{"compound": "platinum telluride Pt2Te", "space_group": "P63/mmc, hexagonal", "method": "r2SCAN+SOC", "density of states within about 0.2 eV of the Fermi energy [states/eV per atom]": 0.476}
{"compound": "Nb2TaMo3 intermetallic", "space_group": "P4mm, tetragonal", "method": "HSE06", "density of states within about 0.2 eV of the Fermi energy [states/eV per atom]": 0.520, "GH [GPa]": 80.38, "aggregate Young's modulus Y (VRH) [GPa]": 216.3, "second-order elastic constant C11 [GPa]": 415.9, "second-order elastic constant C12 [GPa]": 158.4, "second-order elastic constant C13 [GPa]": 145.7}
{"compound": "CaAuGaAl2", "space_group": "I4mm", "method": "MS2", "density of states within about 0.2 eV of the Fermi energy [states/eV per atom]": 0.330}
{"compound": "TiPtAg intermetallic", "space_group": "I4mm, tetragonal", "method": "LAK", "density of states within about 0.2 eV of the Fermi energy [states/eV per atom]": 0.447, "avg. Fermi velocity vF [10⁵ m/s]": 3.953}
{"compound": "Zr3CN2", "space_group": "Cm, monoclinic", "system": "using the Nb3CN2 cell parameters", "method": "r2SCAN", "density of states within about 0.2 eV of the Fermi energy [states/eV per atom]": 0.452, "intraband plasma frequency ωp (isotropic average) [eV]": 4.012, "directionally averaged resistivity–mean free path product [10⁻¹⁶ Ω m²]": 13.14}
{"compound": "CsCl-type CoSi", "system": "under uniaxial strain of +0.5% in the [001] direction", "method": "HSE06", "density of states within about 0.2 eV of the Fermi energy [states/eV per atom]": 0.100, "spin polarization near EF [%]": 47.82, "maximum local spin moment [μ_B]": 1.078, "strain-induced change in total energy [meV per atom]": 0.079, "applied uniaxial stress (σ > 0 for tension) [GPa]": 0.757}
{"compound": "BaPdSiGe2", "space_group": "I4mm, tetragonal", "method": "PBEsol", "density of states within about 0.2 eV of the Fermi energy [states/eV per atom]": 0.379, "GH [GPa]": 44.59, "aggregate Young's modulus Y (VRH) [GPa]": 113.7, "second-order elastic constant C11 [GPa]": 135.8, "second-order elastic constant C12 [GPa]": 55.09, "second-order elastic constant C13 [GPa]": 60.72}
{"compound": "HfZr2S2Se2Te2", "space_group": "Cm, monoclinic", "system": "+2.4% (001) biaxial strain", "method": "LDA", "density of states within about 0.2 eV of the Fermi energy [states/eV per atom]": 0.137}
{"compound": "HfCuGe", "space_group": "P-6m2", "system": "on the lattice of HfCuSn", "method": "r2SCAN", "density of states within about 0.2 eV of the Fermi energy [states/eV per atom]": 0.416, "intraband plasma frequency ωp (isotropic average) [eV]": 2.340, "ab-plane unscreened plasma frequency [eV]": 2.287, "ħω_p,c [eV]": 2.442, "directionally averaged resistivity–mean free path product [10⁻¹⁶ Ω m²]": 29.61, "ρ0λ within the basal plane [10⁻¹⁶ Ω m²]": 31.10}
{"compound": "magnesium gallium germanide MgGa2Ge", "space_group": "P4/mmm, tetragonal", "method": "PBEsol", "density of states within about 0.2 eV of the Fermi energy [states/eV per atom]": 0.424, "GH [GPa]": 10.05, "aggregate Young's modulus Y (VRH) [GPa]": 28.56, "second-order elastic constant C11 [GPa]": 68.50, "second-order elastic constant C12 [GPa]": 52.79, "second-order elastic constant C13 [GPa]": 57.92}
{"compound": "SnCdSeTe", "space_group": "P4mm", "method": "LDA", "density of states within about 0.2 eV of the Fermi energy [states/eV per atom]": 0.231, "avg. Fermi velocity vF [10⁵ m/s]": 6.017, "GH [GPa]": 22.71, "aggregate Young's modulus Y (VRH) [GPa]": 60.26, "ν_VRH": 0.327, "longitudinal wave speed cL in a polycrystal [km/s]": 3.561}
{"compound": "LaPdGeO", "space_group": "P4/nmm, tetragonal", "method": "optPBE-vdW", "density of states within about 0.2 eV of the Fermi energy [states/eV per atom]": 0.324}
{"compound": "Fe3CoMn2 intermetallic", "space_group": "P4/mmm, tetragonal", "method": "rVV10", "remark": "doubtful", "density of states within about 0.2 eV of the Fermi energy [states/eV per atom]": 1.243, "spin polarization near EF [%]": -13.32, "maximum local spin moment [μ_B]": 1.516}
{"compound": "Au6LiAg", "space_group": "Cmmm", "method": "HSE06", "density of states within about 0.2 eV of the Fermi energy [states/eV per atom]": 0.236}
{"compound": "TiNi2", "space_group": "Fd-3m", "system": "-1.6% uniaxial strain along [001]", "method": "WC", "density of states within about 0.2 eV of the Fermi energy [states/eV per atom]": 1.330}
{"compound": "Sc2HfCu intermetallic", "space_group": "P4/mmm, tetragonal", "method": "r2SCAN", "density of states within about 0.2 eV of the Fermi energy [states/eV per atom]": 1.021, "avg. Fermi velocity vF [10⁵ m/s]": 2.797}
{"compound": "W2SiGe", "space_group": "P2/m", "method": "LDA (VWN)", "density of states within about 0.2 eV of the Fermi energy [states/eV per atom]": 0.656, "avg. Fermi velocity vF [10⁵ m/s]": 6.531}
{"compound": "Y3RhZn2 intermetallic", "space_group": "P4/mmm, tetragonal", "method": "r2SCAN+D3(BJ)-ATM", "density of states within about 0.2 eV of the Fermi energy [states/eV per atom]": 0.625}
{"compound": "sodium tin sulfide NaSnS2", "space_group": "R-3m, rhombohedral", "method": "HSE06", "density of states within about 0.2 eV of the Fermi energy [states/eV per atom]": 0.474, "avg. Fermi velocity vF [10⁵ m/s]": 3.857}
{"compound": "silver cadmium vanadium telluride Ag2CdVTe4", "space_group": "I-42m, tetragonal", "system": "under uniaxial strain of -1.5% in the [001] direction", "method": "HSE06", "density of states within about 0.2 eV of the Fermi energy [states/eV per atom]": 0.285, "spin polarization near EF [%]": 66.51, "maximum local spin moment [μ_B]": 1.999, "strain-induced change in total energy [meV per atom]": 0.410, "applied uniaxial stress (σ > 0 for tension) [GPa]": -0.272}
{"compound": "V3W5 intermetallic", "space_group": "Im-3m, cubic", "system": "using the Nb3W5 cell parameters", "method": "r2SCAN+SOC", "density of states within about 0.2 eV of the Fermi energy [states/eV per atom]": 0.682}
{"compound": "NiAs-type IrSb", "system": "under uniaxial strain of +3.6% in the [1-100] direction", "method": "r2SCAN", "density of states within about 0.2 eV of the Fermi energy [states/eV per atom]": 0.458, "avg. Fermi velocity vF [10⁵ m/s]": 7.779, "strain-induced change in total energy [meV per atom]": 10.54, "applied uniaxial stress (σ > 0 for tension) [GPa]": 5.041}
{"compound": "hexagonal Mn3Sn", "space_group": "P63/mmc, hexagonal", "lab value": "ordered moment = 3 μB (hexagonal, AB-stacked breathing kagome, for Mn, neutron diffraction)", "method": "HSE06", "density of states within about 0.2 eV of the Fermi energy [states/eV per atom]": 0.468, "spin polarization near EF [%]": -59.33, "maximum local spin moment [μ_B]": 4.293}
{"compound": "calcium gallium silicide CaGa2Si2", "space_group": "P-3m1, trigonal", "system": "using the LaGa2Si2 cell parameters", "method": "HSE06", "density of states within about 0.2 eV of the Fermi energy [states/eV per atom]": 0.229}